compound, symmetry, case, lab value, theory, remark, result
ZnGeS2, No. 166, -, -, LDA, -, mean density of states in a window of roughly ±0.2 eV centred on EF 0.114 states/eV per atom
hafnium tungsten oxide HfWO5, No. 25, "+2% biaxial strain parallel to (001), zero out-of-plane strain", -, r2SCAN, -, electron band mass 0.84 m_0
rutile GeO2, P42/mnm, -, -, PBE+SOC, -, electron band mass 0.23 m_0
Y2GeSiO7, No. 8, "(010) biaxial strain, ε = -1.5%", -, MACE-MPA-0 (machine-learned potential), -, E(ε) − E(0) 3.790 meV atom⁻¹; average in-plane stress (σxx + σyy)/2 (tensile > 0) -2.897 GPa
cobalt platinum silicide Co3PtSi4, No. 146, -, -, PET-OMat-S (machine-learned potential), -, G_VRH 75.48 GPa; E_Hill 201.9 GPa; C11 307.5 GPa; C12 154.6 GPa; C13 147.3 GPa; C33 348.9 GPa
SnO2, C2221, -, "SnO2 (tetragonal, P42/mnm): band gap 3.6 eV", HSE06, -, computed bandgap energy 3.91 eV
SnMoN2Br2, No. 187, -, -, WC, -, spin polarisation in the vicinity of the Fermi level 41.62 %
yttrium tantalum oxide YTaO4, No. 119, -, "YTaO4 (C2/c): highest zone-centre phonon 825 cm⁻¹ (powder, Raman at room temperature)", MACE-MPA-0 (machine-learned potential), without LO-TO splitting, highest Γ-point phonon frequency 671 1/cm
WZ InP, -, -, InP (F-43m): Debye temperature 322 K (referred to 0 K), PBE, -, Debye temperature from elastic wave velocities 289.8 K
Hf2Pt2Se3S5, -, "2D sheet, isotropic in-plane strain of +3%", -, r2SCAN+rVV10, -, computed bandgap energy 1.46 eV
barium hafnium lead oxide Ba2HfPbO6, No. 123, -, -, SevenNet-l3i5 (machine-learned potential), -, softest optical mode frequency at q = 0 (negative if unstable) 69.83 1/cm
cubic BaFeO3, Pm-3m, -, -, PW91, -, mean density of states in a window of roughly ±0.2 eV centred on EF 0.215 states/eV per atom; spin polarisation in the vicinity of the Fermi level -14.18 %; highest spin moment of any atom 2.896 μ_B
BiSbS3, -, 2D sheet, -, PBE, doubtful, electron affinity χ 5.17 eV
lithium bromide LiBr, No. 225, at the lattice parameters of LiCl, "unstrained LiBr (rocksalt, Fm-3m): bulk modulus 23.8 GPa (293 K)", PBEsol, -, B0 64 GPa
cadmium manganese oxide CdMnO2, No. 166, -, -, r2SCAN, -, total magnetic moment per atom 1.25 Bohr magnetons per atom
intermetallic CoNi3, No. 65, -, "CoNi3 (alloy, Fm-3m): ordered moment 1.9 μB (for Co, neutron diffuse scattering)", PBEsol, -, mean density of states in a window of roughly ±0.2 eV centred on EF 1.374 states/eV per atom; ⟨vF⟩ 2.448 10⁵ m/s; spin polarisation in the vicinity of the Fermi level -77.46 %; highest spin moment of any atom 1.661 μ_B